DFT results

Sc2O3 (scandium oxide) (No. 33)
functional: rigid-ion Morse (force field)
V/N: 12.6 Å3/atom
measured: Sc2O3 (Ia-3): volume = 11.92 Å³/atom (diffraction)

WSe3 (tungsten triselenide) (No. 129)
functional: DFT-PBE
ρ_calc: 4.585 g/cc
average nearest-neighbor distance ⟨dNN⟩: 2.359 Å
cell length a: 6.703 Å
c lattice constant: 6.783 Å
average first-shell bond length around the Se site: 2.415 Å

LaScB2O6 (R-3), -1.5% uniaxial strain along [11-20]
functional: SCAN
E_strain: 1.342 meV per atom
uniaxial stress (tension positive): -2.288 GPa

Al2O8TaV (No. 3)
functional: DFT-PBE
enthalpy of formation: -2.73 eV atom⁻¹

As2Cd2ScTa (No. 22), constrained to the ScTaGa2As2 lattice
functional: DFT-r2SCAN
average DOS within approximately ±0.2 eV of the Fermi level: 0.651 states/eV per atom

ordered GeS0.5Te0.5 (No. 8), uniaxially strained by +2.4% along [100], zero transverse strain
functional: rev-vdW-DF2
calculated band-gap energy: 0.67 eV

AlGaZn (No. 166)
functional: DFT-PBEsol
average DOS within approximately ±0.2 eV of the Fermi level: 0.330 states/eV per atom

LiNbO3-type FeInO3
functional: DFT (LDA)
remark: not the ground state
total magnetic moment per atom: 0.95 μ_B/atom

Al3GaP4 (P-43m), +1.6% biaxial strain in the (111) plane, other dimensions held
functional: HSE06@PBE
calculated band-gap energy: 2.27 eV

Co7Ge6Hf4 (No. 229), +1.5% biaxial strain parallel to (110), zero out-of-plane strain
functional: DFT-PBE
remark: doubtful
average in-plane normal stress (+ tensile, − compressive): 5.938 GPa

O6RuSr2Ti (No. 123), (001) plane strained biaxially by +2.4%
functional: DFT-PBEsol
average DOS within approximately ±0.2 eV of the Fermi level: 0.413 states/eV per atom
E_strain: 15.40 meV per atom
average in-plane normal stress (+ tensile, − compressive): 8.595 GPa

NdS (Fm-3m), +1.2% uniaxial strain along [001]
functional: CHGNet 0.3.0 (machine-learned potential)
lowest Γ-point phonon frequency excluding acoustic modes (imaginary reported as negative): 163.1 1/cm

PdSn4 (No. 68), constrained to the AuSn4 lattice
functional: DFT (LDA)
average DOS within approximately ±0.2 eV of the Fermi level: 0.409 states/eV per atom

Ag3InO2 (No. 166)
functional: MACE-MPA-0 (machine-learned potential)
V/N: 19.6 Å3/atom

Si (silicon)
functional: AM05
V/N: 20.1 Å3/atom
measured: volume = 20.02 Å³/atom (diffraction)

CuGaTe2 (R3m)
functional: RPBE
average DOS within approximately ±0.2 eV of the Fermi level: 0.174 states/eV per atom
mean Fermi speed: 4.135 10⁵ m/s

S2Se2TiZr (No. 164)
functional: vdW-DF
remark: doubtful
average DOS within approximately ±0.2 eV of the Fermi level: 0.146 states/eV per atom

CuGaO2 (copper gallium oxide) (No. 156), 2 GPa
functional: DFT-PBE
remark: doubtful: the average over energy may be far from the value at the Fermi level itself, and can even change the other way
average DOS within approximately ±0.2 eV of the Fermi level: 0.414 states/eV per atom

ordered AlP0.5As0.5 (No. 115)
functional: PBE+D3(BJ)
V/N: 21.5 Å3/atom

V (vanadium) (No. 229)
functional: rSCAN
V/N: 13.3 Å3/atom
measured: volume = 13.83 Å³/atom (diffraction)

GaAlAs2 (P-4m2), -4.5% biaxial strain in the (001) plane
functional: DFT-PBEsol
remark: doubtful
low-frequency dielectric constant: 13.3

Al3B5N8 (No. 25), 1.5 GPa
functional: DFT-r2SCAN
electron band mass: 0.77 m_e

ε-indium monoselenide (No. 187)
functional: PBE+D3(BJ)
lowest Γ-point phonon frequency excluding acoustic modes (imaginary reported as negative): 14.91 1/cm

Al2BiO6Sc (No. 146), uniaxial [0001] strain of -1.6%
functional: PBE0
remark: doubtful: the step to a band edge, which was taken from another method's bands, may not hold here
calculated minimum direct band gap: 5.006 eV

Sb2Pb2O7 (Fd-3m), +1% uniaxial strain along [110]
functional: DFT-PBE
E_strain: -1.968 meV per atom
uniaxial stress (tension positive): 1.834 GPa

FeAu2Ni (P4/mmm)
functional: EAM (force field)
bulk modulus: 146 GPa

ordered Sn0.25Si0.75 (No. 160), uniaxial [11-20] strain of +0.5%
functional: AM05
V/N: 23.8 Å3/atom

BaSrTi2O6 (BST50) (No. 6), (100) plane strained biaxially by -1.6%
functional: rigid-ion Morse (force field)
remark: doubtful
V/N: 12.3 Å3/atom

CoNiCu (P3m1)
functional: EAM (force field)
bulk modulus: 155 GPa

C2SiZr (No. 186)
functional: DFT (LDA)
reciprocal of the direction-averaged inverse hole effective mass: 0.698 m_e

InN (indium nitride), (11-20) plane strained biaxially by -0.5%
functional: DFT-PBEsol
E_strain: 0.578 meV per atom
average in-plane normal stress (+ tensile, − compressive): -1.062 GPa

CNZr2 (No. 123), ordering with P4/mmm symmetry, 22% of pairs unlike
functional: RPBE
remark: doubtful: it includes the strain energy of another functional's geometry
enthalpy of formation: -1.27 eV atom⁻¹